Calculations on Al at a substitutional site (AlCu) in hcp copper ((0001)-oriented, in-plane biaxial strain of +1.5%, 1 of 36 sites doped) with DFT (LDA) (remark: doubtful) yield a density of states within about 0.4 eV of the Fermi level of 0.316 states/eV per atom.
With PET-MAD-S 1.6 (machine-learned potential), we obtain for RbKC2 (Pnma) (remark: without LO-TO splitting) a highest zone-center phonon frequency of 1897 cm-1.
Calculations on a neutral Ga-on-In antisite (GaIn) in ordered Ni₃In₀.₅Ga₀.₅ (P4/mmm) (cell size N_atoms = 32) with DFT-r2SCAN yield a density of states within about 0.4 eV of the Fermi level of 0.702 states/eV per atom, a spin polarisation near the Fermi level of -51.20 %, a net spin moment of the cell of 7.487 μB and a largest spin moment on one atom of 0.445 μB.
Calculations on a neutral Se-on-Mn antisite (SeMn) in Mn₂ZrLiSe₆ (P3̄m1) (relative to the pure elements, supercell of 30 atoms) with SevenNet-l3i5 (machine-learned potential) (remark: doubtful: it includes the strain energy of another functional's geometry) yield a formation energy of 2.01 eV.
With AM05, we obtain for CsKNa2Te2 (P-3m1) (remark: doubtful: it includes the strain energy of another functional's geometry) a formation energy of -1.07 eV/atom.
Calculations on the (110) surface of Zr2CoGe (P21/m) (9.0 Å film) with DFT-HSE06 (remark: doubtful: it includes the strain energy of another functional's geometry) yield a surface energy of 2.07 J/m2.
With DFT-HSE06, we obtain for the (110) ordered Hf₀.₅Ti₀.₅Se₂ surface (Imma) (10.3 Å thick film) an ionization energy of 6.05 eV.
Calculations on a N substitutional on Se (NSe) (site 3 of 5) in W₃NbSe₅Te₃ (P3m1) (1/15 substitution) with DFT-r2SCAN (remark: doubtful: it includes the strain energy of another functional's geometry) yield a substitution energy of 1.36 eV.
With optB88-vdW, we obtain for the (010) anticotunnite lithium oxide surface (4.6 Å thick film) a computed band gap of 2.24 eV. As measured, bulk Li2O (Fm-3m) has an optical gap of 6.6 eV (optical absorption).
Calculations on the (001) BaTeSe₂ surface (C2/c) (7.2 Å thick film) with MGGAC yield an ionization energy of 5.20 eV.
Calculations on CoMn₂VTa₂ (Cmcm) with SevenNet-0 (machine-learned potential) yield a shear modulus (Hill average) of 35.01 GPa, a Young's modulus (Hill average) of 99.01 GPa, a highest zone-centre vibration of the computed cell of 278.3 cm⁻¹, an energy of mixing from Ta2VMn3 and Ta2VCo3 in the P63/mmc structure of 14.34 meV/atom, a Poisson's ratio (Hill average) of 0.414 and a longitudinal speed of sound in a polycrystal of 4.483 km/s.
Calculations on SrAgAl5Ga (P4mm) with rMS-RPBEl yield a volume of 20.7 Å³/atom.